crystal	symmetry	theory	V/N [Å^3/atom]	lab value
SnHfS4	I-4	PET-OMAD-S (machine-learned potential)	28.0	-
antifluorite disodium sulfide	Fm-3m	r2SCAN	22.7	volume = 23.39 Å³/atom (diffraction)
CaCu5-type Cu5Y	P6/mmm	PET-OMAD-S (machine-learned potential)	14.3	volume = 14.76 Å³/atom (diffraction)
Zn2SeS	P-4m2	Stillinger-Weber (force field)	21.5	-